Within r²SCAN+rVV10, LiNiPO4 in Pnma (remark: without LO-TO splitting) is found to have a highest zone-center phonon frequency of 1135 cm⁻¹.
Within RPBE, cubic barium fluoride in Fm3̄m (remark: without LO-TO splitting) is found to have a highest zone-center phonon frequency of 215 cm⁻¹. Experimentally, it has a highest zone-centre phonon of 240.9 cm⁻¹ (fluorite, single crystal, 300 K, Raman spectroscopy).
Within r²SCAN+D4, spinel zinc cobaltite (remark: without LO-TO splitting) is found to have a highest zone-center phonon frequency of 730 cm⁻¹. Experimentally, ZnCo2O4 (Fd-3m) has a highest zone-centre phonon of 717.8 cm⁻¹ (film, resonance Raman).
monoclinic nickel tungstate was studied in GGA-PBEsol (remark: without LO-TO splitting), where its highest zone-center phonon frequency equals 823 cm⁻¹. As measured, it has a highest zone-centre phonon of 892 cm⁻¹ (monoclinic wolframite, single crystal, 300 K, polarized Raman scattering).
Within optB86b-vdW, SiP2O7 in Pa-3 (remark: without LO-TO splitting) is found to have a highest zone-center phonon frequency of 1315 cm⁻¹. When it is measured, the highest zone-centre phonon is 1234 cm⁻¹ (cubic, polycrystal, Ag mode, Raman spectroscopy).
Within optB86b-vdW, T′-phase neodymium cuprate (remark: without LO-TO splitting) is found to have a highest zone-center phonon frequency of 506 cm⁻¹. Experimentally, Nd2CuO4 (I4/mmm) has a highest zone-centre phonon of 511 cm⁻¹ (tetragonal T' structure, single crystal, infrared reflectivity).
Within r²SCAN+rVV10, delafossite CuLaO₂ in R3̄m (remark: without LO-TO splitting) is found to have a highest zone-center phonon frequency of 658 cm⁻¹. Measurements on it find a highest zone-centre phonon of 652 cm⁻¹ (3-layer polytype, powder, Raman).
rock-salt chromium nitride in Fm3̄m was studied in optB86b-vdW (remark: without LO-TO splitting), where its highest zone-center phonon frequency equals 545 cm⁻¹. As measured, CrN (Fm-3m) has a highest zone-centre phonon of 403 cm⁻¹ (film, 300 K, far-infrared ellipsometry).